[PET-OMat-S (machine-learned potential)] trigonal NbTa2CN2 (P3m1, trigonal): bulk elastic modulus = 312 GPa
[DFT (PBEsol)] HfIr3 (Pm-3m): bulk elastic modulus = 308 GPa [lab value: bulk modulus 279 GPa (powder, high-pressure X-ray diffraction)]